How well do first-principles methods describe Ba2NaReO6 (Fm-3m)?

### Lattice constant a
| source | value | notes |
|---|---|---|
| DFT (PBE) | 8.388 Å | calculated |
| DFT (PBEsol) | 8.291 Å | calculated |
| lab | 8.278 Å | ordered perovskite |
| lab | 8.296 Å | cubic ordered perovskite |

### Volume
| source | value | notes |
|---|---|---|
| MACE-MPA-0 (machine-learned potential) | 14.86 Å³/atom | calculated |
| DFT (PBEsol) | 14.02 Å³/atom | calculated |
| r2SCAN+rVV10 | 14.06 Å³/atom | calculated |
| LAK | 14.74 Å³/atom | calculated |
| SevenNet-0 (machine-learned potential) | 14.91 Å³/atom | calculated |
| DFT (PBE) | 14.75 Å³/atom | calculated |
| r2SCAN meta-GGA | 14.28 Å³/atom | calculated |
| WC | 14.09 Å³/atom | calculated |
| lab | 14.18 Å³/atom | diffraction |